orthorhombic TiGeO4 [No. 65], biaxially strained by +1% in the (010) plane, cell otherwise fixed | GW (G0W0@PBE) | calculated smallest direct gap: 2.775 eV
wurtzite indium arsenide | GFN1-xTB (tight binding) | shear modulus (Hill average): 14.07 GPa | Young's modulus (Hill average): 38.78 GPa | elastic constant C11: 72.19 GPa | elastic constant C12: 45.87 GPa | elastic constant C13: 37.82 GPa | elastic constant C33: 90.81 GPa; vs experiment: InAs (F-43m): shear modulus 28 GPa, Young's modulus 74 GPa
HfTi3 [P4/mmm] | PET-OMAD-S (machine-learned potential) | volume: 18 Å³/atom
tetragonal W3MoO12 [No. 123] | RPBE (remark: doubtful: it includes the strain energy of another functional's geometry) | energy of formation: -1.9 eV/atom
1T-HfSe2 [P-3m1], +3% biaxial strain in the (0001) plane | DFT (PBE) | calculated smallest direct gap: 1.148 eV; vs experiment: unstrained HfSe2 (1T, P-3m1): smallest direct gap 2.02 eV (reflectivity)
trigonal W4Mo3N7 [No. 156] | DFT (PBE) | density of states within about 0.4 eV of the Fermi level: 0.550 states/eV per atom
trigonal PtBi2 (platinum dibismuthide) [No. 157], (0001) biaxial strain, ε = -4.5% | r2SCAN meta-GGA (remark: doubtful) | density of states within about 0.2 eV of the Fermi level: 0.272 states/eV per atom | energy relative to the unstrained cell: 38.77 meV/atom
cubic MgLiSn [No. 216] | DFT (PBE) | density of states within about 0.2 eV of the Fermi level: 0.424 states/eV per atom | mean Fermi velocity: 8.418 10⁵ m/s